DFT results

At the HSE06 level, YAlCO in R$\bar{3}$m, No. 166 shows a calculated minimum direct energy gap of 1.968 eV. At the LDA level, the (1 0 0) surface plane of Cs$_{3}$H$_{2}$F in I4/mmm, No. 139 (10.8 Å thick film) shows a calculated minimum direct energy gap of 1.866 eV. According to r2SCAN-L, BiSeBr in P6$_{3}$mc, No. 186 has a calculated minimum direct energy gap of 1.625 eV. Experiment gives BiSeBr (Pnma) a smallest direct gap of 1.54 eV (film, room-temperature photoluminescence peak). At the HISS level, the (11$\bar{2}$0) surface plane of NaO in P6$_{3}$/mmc, No. 194 (7.4 Å thick film) shows a calculated minimum direct energy gap of 3.619 eV. At the PBEsol level, the (010) surface of Ga4Se3Te3 in Cm (6.1 Å film) shows a calculated minimum direct energy gap of 1.180 eV. According to HSE06, the (1 1 0) surface plane of RhAsS in P2$_{1}$3, No. 198 (4.1 Å thick film) has a calculated minimum direct energy gap of 0.657 eV. According to HSE12, VMoTaO$_{6}$ in P$\bar{4}$2$_{1}$m, No. 113 (remark: doubtful) has a calculated minimum direct energy gap of 0.632 eV. At the HSE06 level, the (1 1 0) surface plane of Pb$_{2}$Sn$_{2}$S$_{3}$Se in P4mm, No. 99 (11.7 Å thick film) shows a calculated minimum direct energy gap of 1.817 eV. At the mTASK level, Ge$_{2}$Bi$_{2}$S$_{5}$ in P$\bar{3}$m1, No. 164 shows a calculated minimum direct energy gap of 1.278 eV. At the HSE12s level, Cu$_{2}$GeS$_{3}$ in Fdd2, No. 43 shows a calculated minimum direct energy gap of 1.306 eV. In experiments on Cu2GeS3 (Cc), the band gap is 1.59 eV (exciton photoluminescence). At the HISS level, SrZnOTe in Cmc2$_{1}$, No. 36 shows a calculated minimum direct energy gap of 3.186 eV and a directional harmonic mean hole mass ⟨1/m$_{h}$*⟩⁻¹ of 0.376 mₑ. According to HSE06, the (1 0 0) surface plane of TaIrO$_{4}$ in C2/m, No. 12 (11.9 Å thick film) has a calculated minimum direct energy gap of 2.654 eV. At the MS-B86bl level, the (100) surface of MgHg2Zn2Se5 in I-4m2 (8.3 Å film) shows a calculated minimum direct energy gap of 1.369 eV. According to HSE12, MgCdSSe in Pm has a calculated minimum direct energy gap of 2.830 eV. According to HSE06, plumboselite (Pb$_{3}$SeO$_{5}$) in Cmc2$_{1}$, No. 36 has a calculated minimum direct energy gap of 3.578 eV. According to HSE06, the (0 1 0) surface plane of CdSnHg$_{2}$Se$_{4}$ in Pmn2$_{1}$, No. 31 (15.0 Å thick film) has a calculated minimum direct energy gap of 1.547 eV. According to TM, the (0 1 0) surface plane of Cd$_{4}$HgSeTe$_{4}$ in Cm, No. 8 (6.8 Å thick film) has a calculated minimum direct energy gap of 1.429 eV. According to sX-LDA, the (10-10) surface of Be3ZnCd2Se3Te3 in P31m (6.1 Å film) has a calculated minimum direct energy gap of 2.639 eV. At the r²SCAN level, a (100)-oriented film of Cs$_{3}$Rb$_{2}$I$_{5}$ (parent-cubic {211} orientation, thickness of about 8 Å, with replacement of the outermost cesium by potassium) shows a calculated minimum direct energy gap of 3.451 eV. At the HSE06 level, the (11-20) surface of Cd5SSe3Te in R3m (4.3 Å film) shows a calculated minimum direct energy gap of 2.792 eV. According to HSE06, the (11$\bar{2}$0) surface plane of Th$_{2}$N$_{2}$S in P$\bar{3}$m1, No. 164 (15.9 Å thick film) has a calculated minimum direct energy gap of 2.339 eV. At the HSE06 level, the (11$\bar{2}$0) surface plane of Ag$_{6}$TeO$_{6}$ in R$\bar{3}$, No. 148 (10.3 Å thick film) shows a calculated minimum direct energy gap of 1.552 eV. At the HISS+SOC level, LiBaGaP$_{2}$ in C2/m, No. 12 shows a calculated minimum direct energy gap of 1.693 eV and a directional harmonic mean hole mass ⟨1/m$_{h}$*⟩⁻¹ of 0.351 mₑ. According to r²SCAN, a (100)-oriented film of SrAl$_{2}$Te$_{4}$ (ca. 12 Å thick, in the ordered crystal's own setting, outermost Te sites occupied by Se) has a calculated minimum direct energy gap of 2.483 eV.